Q: What does MS-B86bl give for α-mercury sulfide (remark: doubtful: it relaxed to a cell whose proportions differ from the given one's by over 8%)?
A: The cell volume per atom is 35 A^3/atom.
Experiment gives it a volume of 23.55 Å³/atom (diffraction).

Q: What does PBEsol give for MgGa2SiN4 (space group I-42m) (-1.5% biaxial strain in the (001) plane)?
A: The cell volume per atom is 11 A^3/atom.

Q: What does rev-vdW-DF2+U give for Lu2WO6 (space group I-42m)?
A: The cell volume per atom is 14 A^3/atom.
When Lu2WO6 (P2/c) is measured, the volume is 11.96 Å³/atom (300 K, diffraction).

Q: What does vdW-DF3-opt1 give for Cu2ScAlSe4 (space group I-42m)?
A: The cell volume per atom is 23 A^3/atom.

Task: estimate the HSE06 result for RbCaSbI6 (space group P312) (+1.5% biaxial strain in the (0001) plane).
Answer: cell volume per atom 50 A^3/atom

Task: estimate the r²SCAN result for CaCd₂Sb₂ (space group P-3m1) (P = 2 GPa).
Answer: cell volume per atom 28 A^3/atom
When CaCd2Sb2 (P-3m1) at ambient pressure is measured, the volume is 28.44 Å³/atom (diffraction).

Q: What does r²SCAN give for silver metaborate (AgBO₂) (space group I-42d)?
A: The cell volume per atom is 9 A^3/atom.

Q: What does PBEsol give for NaCl-type hafnium carbide?
A: The cell volume per atom is 12 A^3/atom.

Task: estimate the rVV10 result for Ge₂TiNbO₆ (space group R3).
Answer: cell volume per atom 15 A^3/atom

Q: What does r²SCAN give for LaGa6Si (space group P4/mmm)?
A: The cell volume per atom is 20 A^3/atom.

Q: What does PBEsol give for CoSnCl₅F (space group P1) (P = 1 GPa)?
A: The cell volume per atom is 20 A^3/atom.

Task: estimate the PBEsol result for silica (SiO₂) (space group Ibam).
Answer: cell volume per atom 13 A^3/atom
As measured, SiO2 (P3221) has a volume of 12.56 Å³/atom (298 K, diffraction).

Task: estimate the PET-MAD-S 1.6 (machine-learned potential) result for BaCuAgSnS₃Se (space group P1).
Answer: cell volume per atom 25 A^3/atom

Q: What does GAM give for Ba₂Ca₂SiGeSe₈ (space group Pm)?
A: The cell volume per atom is 31 A^3/atom.

Q: What does LDA give for CsSrIrH6 (space group F-43m)?
A: The cell volume per atom is 14 A^3/atom.

Task: estimate the MACE-MPA-0 (machine-learned potential) result for zirconium molybdate (ZrMo₂O₈) (space group Pmn2₁) ((001) plane strained biaxially by +1.6%).
Answer: cell volume per atom 21 A^3/atom
Measurements on unstrained ZrMo2O8 (Pmn21) find a volume of 17.87 Å³/atom (diffraction).